First-principles data

Experiment gives InSe (layered, R3m) an electron affinity of 4.45 eV (few layers). With PBE+D3(BJ), we obtain for a sheet of monoclinic InSe [C2/m] (4 layers) an electron affinity of 4.2 eV. Calculations on the (0001) beta-Ge3N4 surface (film thickness 6.2 Å) with PBE0@PBE yield an electron affinity of 4.6 eV. With DFT (LDA), we obtain for a 2D sheet of monoclinic SnPtS4 [P2/m] (2-layer stack) an electron affinity of 5.1 eV. With DFT (PBEsol), we obtain for the (110) tetragonal Sc2InN3 surface [I4/mmm] (film thickness 9.1 Å) an electron affinity of 3.0 eV.